[HSEsol] stannite-type CZSiS: mean atomic volume = 17.7 A^3/atom; vs lab value: Cu2ZnSiS4 (Pmn21): volume 18.26 Å³/atom (296 K, diffraction)
[r²SCAN+rVV10] Cl₆MnNa₂ (R3̄): mean atomic volume = 22.6 A^3/atom
[r2SCAN] bismuth iron oxide (BiFeO₃) (C2/c): largest local moment = 3.57 Bohr magnetons, volume magnetization μ_0M = 0.00 T, energy change from FM to the most stable non-FM ordering = -270 meV per magnetic atom; vs lab value: BiFeO3 (rhombohedral R3c): saturation magnetisation 0.0149 T (film, 298 K, weak ferromagnetism, maximum field 30 kOe, substrate contribution subtracted, magnetic hysteresis loop); BiFeO3 (R3c): ordered moment 3.9 μB (for Fe, give or take 0.2, including the spin that spreads onto neighbouring oxygen, at 5 K, by inelastic neutron scattering, on a single crystal)
[HSE06] Br₃Cl₃Cs₄Rb₂ (I4/mmm): calculated lowest direct bandgap = 6.13 eV
[r²SCAN+rVV10] Au₃Rb₃Sb₂ (R3̄m): crystallographic density D_x = 7.02 g/cm3, decomposition energy (negative if stable) = -35 meV per atom, cohesive energy = 2.95 eV per atom
[HSE06] NaLiLu2O4 (Pmma): calculated lowest direct bandgap = 5.82 eV
[r²SCAN+U] AsFeMnO₆ (P4̄2₁m): largest local moment = 3.96 Bohr magnetons, volume magnetization μ_0M = 0.00 T, energy change from FM to the most stable non-FM ordering = -44.8 meV per magnetic atom
[PBEsol+DMFT at 600 K with U = 8 eV] MnCr2O4 (Fd-3m), u: 8.0, double counting: following, kelvin: 600: magnetic-ion character at the poorer band edge in DMFT, set to 0 if gapless or if a wide band determines the gap = 78 %
[r²SCAN+U] Ca₃FeO₆Sn (R3̄c): crystallographic density D_x = 4.60 g/cm3, decomposition energy (negative if stable) = 97 meV per atom
[r2SCAN] CuLa₂O₆Ru (P2₁/c): enthalpy of formation = -2.40 eV per atom
[r²SCAN0] caesium hexafluorozirconate (Cs₂ZrF₆) (P3̄m1): calculated lowest direct bandgap = 10.61 eV, crystallographic density D_x = 4.47 g/cm3, decomposition energy (negative if stable) = -31 meV per atom
[r²SCAN+U] MnCl2 (Pnnm): calculated band gap E_g = 4.00 eV